Simulation summary

Task: estimate the r²SCAN+rVV10 result for hexagonal Ti2InC (P63/mmc) ((10-10)-plane biaxial strain: +3.6%, cell clamped out of plane).
Answer: density of states within about 0.2 eV of the Fermi level 0.311 states/eV per atom

Q: What does DD-RSH-CAM+SOC give for monoclinic Zn2HfO4 (C2/m) ((010)-plane biaxial strain: +1%, cell clamped out of plane)?
A: The computed smallest direct gap is 6.055 eV.

Task: estimate the r²SCAN result for Zn2SeTe (R3m) (+1% biaxial strain in the (0001) plane).
Answer: energy relative to the unstrained cell 1.575 meV/atom and mean in-plane stress, positive in tension 1.129 GPa

Q: What does HSEsol give for Hf2Zr2P (P-3m1) (remark: without LO-TO splitting)?
A: The highest zone-center phonon is 394 cm⁻¹.

Task: estimate the SevenNet-0 (machine-learned potential) result for C15 LaRu2 (remark: without LO-TO splitting).
Answer: highest zone-center phonon 137 cm⁻¹

Q: What does r²SCAN give for α-Ti (P63/mmc)?
A: The lattice constant a is 2.936 Å, the lattice constant c is 4.635 Å, the density is 4.595 g/cm³, the mean distance to the nearest neighbour is 2.871 Å, the shortest distance from Ti to its first shell of neighbours is 2.871 Å and the longest distance from Ti to its first shell of neighbours is 2.936 Å.
Experiment gives it a = 2.951 Å (alpha, hcp, powder, XRD) and a density of 4.51 g/cm³ (α, hcp, 293 K).

Q: What does DD-RSH-CAM give for monoclinic CaWO4 (P2/c) ((100) biaxial strain, ε = -1.6%)?
A: The computed band gap is 6.45 eV.

Task: estimate the AM05 result for Lu2AgSn (Fm-3m) (on the lattice of Y2AgSn).
Answer: computed band gap 0.00 eV

Task: estimate the HSE result for trigonal Bi2O2S (P-3m1) ((0001) biaxial strain, ε = -2%).
Answer: lowest optical phonon at the zone centre (negative if imaginary) 64.46 cm⁻¹

Task: estimate the SCAN+rVV10 result for monoclinic Ca4Cd2SbAsBi2 (Cm) (remark: doubtful: it includes the strain energy of another functional's geometry).
Answer: formation energy -0.87 eV per atom

Task: estimate the PET-OMat-S (machine-learned potential) result for tetragonal Ag2ZnGeTe4 (I-42m).
Answer: volume 31.6 Å³ per atom

Q: What does PET-OMat-S (machine-learned potential) give for CuAlTe2 (I-42d) (-0.8% biaxial strain in the (001) plane) (remark: without LO-TO splitting)?
A: The highest zone-center phonon is 312 cm⁻¹.

Task: estimate the GGA-PBEsol result for tetragonal BaSc2As2 (I4/mmm).
Answer: bulk modulus 45 GPa

Task: estimate the RS-DDH result for AgBC4N4 (P-43m) (+1.5% uniaxial strain along [111]).
Answer: computed smallest direct gap 8.226 eV

Task: estimate the HSE result for monoclinic NiWB2 (Pm).
Answer: density of states within about 0.4 eV of the Fermi level 0.282 states/eV per atom, highest zone-centre vibration of the computed cell 755.0 cm⁻¹ and energy of mixing from WB and NiB in the Cmcm structure 65.41 meV/atom

Q: What does BEEF-vdW give for CaCo2Si2 (I4/mmm) (+3% uniaxial strain along [110])?
A: The computed band gap is 0.00 eV.